Calculated properties

Compound, Symmetry, Theory, Computed Eg [eV], experimental value
CsTaN2, I-42d, hybrid DFT (HSE06), 3.24, "CsTaN2 (Fd-3m): band gap = 2.2 eV (powder, diffuse reflectance)"
C6N16, P63/m, DD-r²SCANH, 4.94, -